DFT results

When orthorhombic TiMo$_2$WTe$_8$ in No. 25 ((010) biaxial strain, ε = -1.5%) is calculated with r2SCAN+rVV10, the N(E) within ~0.4 eV of E$_F$ is 0.369 states/eV per atom. When monoclinic ordered ZnS$_{0.5}$Se$_{0.5}$ in No. 8 is calculated with revTPSS, the electron effective mass m* is 0.15 m_0. We ran AM05 on AgCrS2 in C2/m (+1.2% biaxial strain in the (001) plane) and found that its maximum local spin moment is 2.525 Bohr magnetons. In experiments on unstrained AgCrS2 (R3m), the ordered moment is 2.66 μB (for Cr, 1.5 K, neutron powder diffraction). When TaWCN in Pmm2 is calculated with HSE, the calculated band gap is 0.00 eV. We ran r²SCAN on orthorhombic ZnSnPAs in No. 25 and found that its volume per atom is 23.8 A^3/atom. When GaBNP in Pmn21 is calculated with MS2, the E$_f$ is -0.48 eV/atom. We ran GGA-PBE on GeSi2N4 in I-42d and found that its E$_f$ is -0.62 eV/atom. We ran GGA-PBE on hexagonal Ta$_2$CN in No. 187 (+1.2% [0001] uniaxial strain) and found that its min. optical phonon freq. at Γ (imag. as negative) is 123.9 cm^-1.